Computed values

- triclinic BiGd₃O₇ in P1̄: r²SCAN and HSE06 high-frequency dielectric constant 4.32, vibrational part of the static dielectric constant 13.8, n 2.08, double refraction 0.052, sub-bandgap reflectance 0.123, αel 19.8 Å³ per formula unit
- trigonal V₂BaSiO₈ in P3̄: DFT-r2SCAN high-frequency dielectric constant 3.60, vibrational part of the static dielectric constant 6.78, n 1.90, double refraction 0.056, sub-bandgap reflectance 0.096, αel 18.4 Å³ per formula unit
- AgGaO2 in R3m: DFT-r2SCAN (remark: has imaginary modes) high-frequency dielectric constant 5.58, n 2.36, double refraction 0.076, sub-bandgap reflectance 0.164, αel 6.69 Å³ per formula unit, highest polar LO phonon frequency 654 1/cm
- triclinic C₁₂H₁₄N₄ in P1̄: r²SCAN and r²SCAN+rVV10 high-frequency dielectric constant 3.23, vibrational part of the static dielectric constant 0.47, n 1.80, double refraction 0.447, sub-bandgap reflectance 0.081, αel 24.0 Å³ per formula unit
- orthorhombic MoCsO₂F₃ in Imma: DFT-HSE06 high-frequency dielectric constant 2.42, n 1.56, double refraction 0.102, sub-bandgap reflectance 0.047, αel 9.87 Å³ per formula unit
- orthorhombic SrO₂H₂ in Pnma: DFT-HSE06 high-frequency dielectric constant 2.54, n 1.59, double refraction 0.024, sub-bandgap reflectance 0.053, αel 4.71 Å³ per formula unit [experiment: refractive index 1.599 (at 589 nm, middle principal value)]
- rhombohedral Pt₂CaSr₇O₁₂ in R32: DFT-HSE06 high-frequency dielectric constant 4.00, n 2.00, double refraction 0.060, sub-bandgap reflectance 0.111, αel 38.3 Å³ per formula unit
- KIn(C2O4)2·4H2O in I41/a: DFT-HSE06 high-frequency dielectric constant 2.37, n 1.54, double refraction 0.001, sub-bandgap reflectance 0.045, αel 19.9 Å³ per formula unit
- orthorhombic GaSr₃P₃ in Cmce: DFT-HSE06 high-frequency dielectric constant 7.30, n 2.70, double refraction 0.115, sub-bandgap reflectance 0.211, αel 29.9 Å³ per formula unit
- orthorhombic SrBa₃Te₄ in Cmmm: DFT-HSE06 high-frequency dielectric constant 5.27, n 2.30, double refraction 0.002, sub-bandgap reflectance 0.155, αel 46.7 Å³ per formula unit
- monoclinic CoSrTeO₅ in C2/c: DFT-HSE06 high-frequency dielectric constant 3.58, n 1.89, double refraction 0.060, sub-bandgap reflectance 0.095, αel 12.0 Å³ per formula unit
- orthorhombic CrSbF₄ in Pmn2₁: DFT-HSE06 high-frequency dielectric constant 4.07, n 2.02, double refraction 0.511, sub-bandgap reflectance 0.114, αel 12.3 Å³ per formula unit
- monoclinic SnFeZnF₆ in C2: DFT-HSE06 high-frequency dielectric constant 2.67, n 1.64, double refraction 0.016, sub-bandgap reflectance 0.058, αel 11.1 Å³ per formula unit
- Ba(SCN)2 in C2/c: DFT-HSE06 high-frequency dielectric constant 3.07, n 1.75, double refraction 0.285, sub-bandgap reflectance 0.075, αel 14.9 Å³ per formula unit
- antiperovskite AuRb₃O: DFT-HSE06 high-frequency dielectric constant 3.56, n 1.89, double refraction 0.000, sub-bandgap reflectance 0.094, αel 17.8 Å³ per formula unit
- aphthitalite (K₃NaS₂O₈): DFT-HSE06 high-frequency dielectric constant 2.23, n 1.49, double refraction 0.012, sub-bandgap reflectance 0.039, αel 14.1 Å³ per formula unit [experiment: refractive index 1.491 (glaserite, at 589 nm, in the basal plane, 298 K), size of the birefringence 0.006 (glaserite)]
- orthorhombic ZnMg₂SrF₈ in Cmmm: DFT-r2SCAN high-frequency dielectric constant 2.08, vibrational part of the static dielectric constant 7.44, n 1.44, double refraction 0.024, sub-bandgap reflectance 0.033, αel 9.85 Å³ per formula unit
- orthorhombic V₂Mg₃O₈ in Cmce: DFT-HSE06 high-frequency dielectric constant 3.43, n 1.85, double refraction 0.014, sub-bandgap reflectance 0.089, αel 15.3 Å³ per formula unit
- rhombohedral GeTa₃P₆O₂₄ in R3: DFT-HSE06 high-frequency dielectric constant 3.57, n 1.89, double refraction 0.336, sub-bandgap reflectance 0.095, αel 51.3 Å³ per formula unit
- 4H-SiC: DFT-r2SCAN high-frequency dielectric constant 6.62, vibrational part of the static dielectric constant 3.34, n 2.57, double refraction 0.050, sub-bandgap reflectance 0.194, αel 3.22 Å³ per formula unit [experiment: electronic permittivity 6.56 (4-layer polytype, in the basal plane, long-wavelength limit of Cauchy fit to measured indices), refractive index 2.64 (4H, at 600 nm); SiC (4-layer polytype, P63mc): size of the birefringence 0.0543 (doped, at 584 nm, interference fringes in a prism)]
- tetragonal FeSr₂O₃Br in P4/nmm: r²SCAN+U+rVV10 and HSE06 high-frequency dielectric constant 3.98, vibrational part of the static dielectric constant 9.63, n 2.00, double refraction 0.072, sub-bandgap reflectance 0.110, αel 13.9 Å³ per formula unit
- orthorhombic Au₂AgPS₄ in I222: r²SCAN and r²SCAN+rVV10 (remark: has imaginary modes) high-frequency dielectric constant 6.84, n 2.62, double refraction 0.404, sub-bandgap reflectance 0.200, αel 27.1 Å³ per formula unit, highest polar LO phonon frequency 528 1/cm
- TlAlF4 in I4/mcm: DFT-HSE06 high-frequency dielectric constant 2.66, n 1.63, double refraction 0.106, sub-bandgap reflectance 0.058, αel 7.02 Å³ per formula unit
- cubic NbCsN₂ in Fd3̄m: DFT-HSE06 high-frequency dielectric constant 6.09, n 2.47, double refraction 0.000, sub-bandgap reflectance 0.179, αel 13.2 Å³ per formula unit